DFT results

According to r2SCAN+rVV10, SnTe₂ (tin ditelluride) (space group P6₃mc) (-1% equibiaxial strain in (0001)) has a cell parameter a of 4.116 Å, a c-axis length of 13.03 Å, a mass density of 6.498 g cm⁻³, an average distance from each atom to its closest neighbor of 2.957 Å, a minimum first-shell coordination distance d_min of Sn of 2.955 Å and a longest Sn bond length in the first coordination shell of 2.963 Å. At the HSE06 level, S₂TeY₂ (space group Immm) shows a cell parameter a of 4.191 Å, a b-axis length of 5.340 Å, a c-axis length of 13.49 Å, a mass density of 4.066 g cm⁻³ and an average distance from each atom to its closest neighbor of 2.790 Å. At the r2SCAN level, WAs (space group Pnma) (+3% biaxial strain in the (001) plane) shows a cell parameter a of 6.292 Å, a b-axis length of 3.497 Å, a c-axis length of 6.140 Å, a mass density of 12.72 g cm⁻³, an average distance from each atom to its closest neighbor of 2.558 Å and a minimum first-shell coordination distance d_min of W of 2.558 Å. At the r2SCAN+D3(BJ) level, Cl₂O₂Se (space group Fdd2) (external pressure of 8 GPa) shows a cell parameter a of 9.408 Å, a b-axis length of 11.84 Å, a c-axis length of 6.027 Å, a mass density of 3.600 g cm⁻³, an average distance from each atom to its closest neighbor of 1.808 Å and a minimum first-shell coordination distance d_min of Se of 1.603 Å. At the r2SCAN level, Au₃PdSr₄ (space group Pmm2) shows a cell parameter a of 4.315 Å, a b-axis length of 4.670 Å, a c-axis length of 11.52 Å, a mass density of 7.493 g cm⁻³, an average distance from each atom to its closest neighbor of 3.072 Å and a minimum first-shell coordination distance d_min of Au of 2.873 Å. At the HSE06 level, Ga5Al3As8 (space group R3m) (R3m order with 38% unlike pairs) (remark: doubtful: the cell may not be fully relaxed) shows a cell parameter a of 4.019 Å, a c-axis length of 78.71 Å, a mass density of 4.655 g cm⁻³ and an average distance from each atom to its closest neighbor of 2.460 Å. According to r2SCAN, O₈PbSn₃ (space group Pm) has a cell parameter a of 5.443 Å, a b-axis length of 3.376 Å, a c-axis length of 7.908 Å, a mass density of 7.902 g cm⁻³, an average distance from each atom to its closest neighbor of 2.116 Å and a conventional unit-cell parameter β of 90.04 °. According to r2SCAN, Bi₂CaNbO₆ (space group R3) has a cell parameter a of 6.022 Å, a c-axis length of 13.77 Å, a mass density of 7.454 g cm⁻³ and an average distance from each atom to its closest neighbor of 2.121 Å. At the r2SCAN+D3(BJ) level, C₁₀H₆N₄O₄ (space group Fmmm) (external pressure of 1 GPa) shows a cell parameter a of 5.728 Å, a b-axis length of 8.797 Å, a c-axis length of 17.11 Å, a mass density of 1.896 g cm⁻³, an average distance from each atom to its closest neighbor of 1.179 Å and a minimum first-shell coordination distance d_min of N of 1.054 Å. Experiment gives C10H6N4O4 (Fmmm) a = 6.117, b = 8.97, c = 17.25 Å (293 K, diffraction, on the paper's own axes). According to HSE06, Ba₂AlNbO₆ (barium aluminum niobate) (space group Fm3̄m) (+2% equibiaxial strain in (111)) has a cell parameter a of 8.030 Å, a mass density of 6.296 g cm⁻³, an average distance from each atom to its closest neighbor of 2.164 Å, a minimum first-shell coordination distance d_min of Ba of 2.806 Å, a longest Ba bond length in the first coordination shell of 2.866 Å and a strain perpendicular to the (111) plane of -0.874 %. At the HSE06 level, Ca₂O₄Pt (space group Cmmm) (external pressure of 12 GPa) shows a cell parameter a of 6.522 Å, a b-axis length of 8.959 Å, a c-axis length of 3.151 Å, a mass density of 6.119 g cm⁻³, an average distance from each atom to its closest neighbor of 2.097 Å and a minimum first-shell coordination distance d_min of Pt of 2.028 Å. At the r2SCAN+D3(BJ) level, Ti2Se5S (space group Pm) shows a cell parameter a of 5.248 Å, a b-axis length of 3.527 Å, a c-axis length of 9.155 Å, a mass density of 5.169 g cm⁻³, an average distance from each atom to its closest neighbor of 2.407 Å and a conventional unit-cell parameter β of 97.76 °. At the r2SCAN+rVV10 level, HfSTe (space group R-3m) (at 8 GPa) shows a cell parameter a of 3.649 Å, a c-axis length of 35.69 Å, a mass density of 8.187 g cm⁻³, an average distance from each atom to its closest neighbor of 2.603 Å, a minimum first-shell coordination distance d_min of Hf of 2.487 Å and a longest Hf bond length in the first coordination shell of 2.487 Å. According to r2SCAN, AuBi₃CoCu (space group P3̄m1) (external pressure of 6 GPa) has a cell parameter a of 4.251 Å, a c-axis length of 15.77 Å, a mass density of 12.73 g cm⁻³, an average distance from each atom to its closest neighbor of 2.644 Å, a minimum first-shell coordination distance d_min of Cu of 2.499 Å and a longest Cu bond length in the first coordination shell of 2.789 Å. At the HSE06 level, O₉Si₄Sn (space group C2) (external pressure of 3 GPa) shows a cell parameter a of 7.016 Å, a b-axis length of 11.00 Å, a c-axis length of 4.335 Å, a mass density of 4.079 g cm⁻³, an average distance from each atom to its closest neighbor of 1.671 Å and a minimum first-shell coordination distance d_min of O of 1.597 Å. At the r2SCAN level, AlLuPd (space group Pnma) shows a cell parameter a of 6.748 Å, a b-axis length of 4.369 Å, a c-axis length of 7.670 Å, a mass density of 9.058 g cm⁻³, an average distance from each atom to its closest neighbor of 2.653 Å and a minimum first-shell coordination distance d_min of Pd of 2.575 Å. According to rev-vdW-DF2, Ag2InNiF8 (space group P2/m) has a cell parameter a of 5.181 Å, a b-axis length of 6.466 Å, a c-axis length of 5.198 Å, a mass density of 5.162 g cm⁻³, an average distance from each atom to its closest neighbor of 2.035 Å and a conventional unit-cell parameter β of 91.27 °. According to PBEsol, Co₃Ge₂Si₂Zr (space group Pm) has a cell parameter a of 4.826 Å, a b-axis length of 3.753 Å, a c-axis length of 5.993 Å, a mass density of 7.250 g cm⁻³, an average distance from each atom to its closest neighbor of 2.363 Å and a conventional unit-cell parameter β of 97.90 °. At the r2SCAN level, ZnTiN2 (space group P3m1) shows a cell parameter a of 3.065 Å, a c-axis length of 5.201 Å, a mass density of 5.543 g cm⁻³ and an average distance from each atom to its closest neighbor of 1.981 Å. At the r2SCAN+rVV10 level, Sn₃Te₄ (space group R3̄m) shows a cell parameter a of 4.198 Å, a c-axis length of 45.29 Å, a mass density of 6.245 g cm⁻³, an average distance from each atom to its closest neighbor of 2.939 Å, a minimum first-shell coordination distance d_min of Te of 2.912 Å and a longest Te bond length in the first coordination shell of 2.974 Å. At the r2SCAN level, Sr2Fe2O5 (space group Pbcm) (+0.8% uniaxial strain along [010]) shows a cell parameter a of 5.432 Å, a b-axis length of 11.26 Å, a c-axis length of 15.92 Å, a mass density of 5.005 g cm⁻³, an average distance from each atom to its closest neighbor of 2.029 Å and a minimum first-shell coordination distance d_min of O of 1.866 Å. Measurements on Sr2Fe2O5 (Pbcm) find a = 5.551 Å (single crystal, 295 K, single-crystal synchrotron X-ray diffraction, on the paper's own axes). At the PBEsol level, Br₆Rb₂U (space group Fm3̄m) shows a cell parameter a of 10.85 Å, a mass density of 4.622 g cm⁻³, an average distance from each atom to its closest neighbor of 2.987 Å, a minimum first-shell coordination distance d_min of Rb of 3.836 Å and a longest Rb bond length in the first coordination shell of 3.836 Å. At the PBEsol level, AgAu₂CoIn (space group P3m1) shows a cell parameter a of 4.329 Å, a c-axis length of 5.518 Å, a mass density of 12.53 g cm⁻³ and an average distance from each atom to its closest neighbor of 2.648 Å. According to HSE06, AlB₂Ga₅N₈ (space group P3m1) (external pressure of 12 GPa) has a cell parameter a of 2.983 Å, a c-axis length of 19.55 Å, a mass density of 5.615 g cm⁻³, an average distance from each atom to its closest neighbor of 1.760 Å, a minimum first-shell coordination distance d_min of B of 1.488 Å and a longest B bond length in the first coordination shell of 1.496 Å. At the HSE06 level, Ba2HfO4 (space group I4/mmm) (at 15 GPa) shows a cell parameter a of 4.023 Å, a c-axis length of 12.95 Å, a mass density of 8.192 g cm⁻³, an average distance from each atom to its closest neighbor of 2.162 Å and a mean first-shell distance at the Ba site of 2.490 Å. At the PBEsol level, RhCo5Ni4 (space group P3m1) (-0.75% biaxial strain in the (0001) plane) shows a cell parameter a of 2.480 Å, a c-axis length of 20.09 Å, a mass density of 9.809 g cm⁻³, an average distance from each atom to its closest neighbor of 2.434 Å, a minimum first-shell coordination distance d_min of Ni of 2.430 Å and a longest Ni bond length in the first coordination shell of 2.590 Å. At the HSE06+D3 level, FeGaI₆ (space group Cm) (external pressure of 0.5 GPa) shows a cell parameter a of 13.38 Å, a b-axis length of 8.150 Å, a c-axis length of 7.543 Å, a mass density of 4.271 g cm⁻³, an average distance from each atom to its closest neighbor of 2.522 Å and a minimum first-shell coordination distance d_min of Ga of 2.487 Å. At the r2SCAN level, Mo₅Sc (space group C2/m) shows a cell parameter a of 10.16 Å, a b-axis length of 3.178 Å, a c-axis length of 6.365 Å, a mass density of 8.943 g cm⁻³, an average distance from each atom to its closest neighbor of 2.709 Å and a conventional unit-cell parameter β of 108.5 °. At the r2SCAN level, Mg2Pt4B (space group Cmmm) (-3% biaxial strain in the (001) plane) shows a cell parameter a of 4.046 Å, a b-axis length of 11.54 Å, a c-axis length of 4.303 Å, a mass density of 13.88 g cm⁻³, an average distance from each atom to its closest neighbor of 2.246 Å and a minimum first-shell coordination distance d_min of Pt of 2.023 Å. According to r2SCAN, TiCo2Ge (space group Fm-3m) has a cell parameter a of 5.803 Å, a mass density of 8.101 g cm⁻³ and an average distance from each atom to its closest neighbor of 2.513 Å. When TiCo2Ge (Fm-3m) is measured, a = 5.823 Å (MnCu2Al type, x-ray diffraction). At the HSE06 level, CaO₄Y₂ (space group Fd3̄m) shows a cell parameter a of 9.588 Å, a mass density of 4.249 g cm⁻³ and an average distance from each atom to its closest neighbor of 2.280 Å. According to rVV10, O (space group P41212) (at 6 GPa) has a cell parameter a of 3.425 Å, a c-axis length of 8.238 Å and a mass density of 2.199 g cm⁻³. Measurements on O2 (solid, Pm-3n) at ambient pressure find a density of 1.359 g/cm³ (solid at melting point).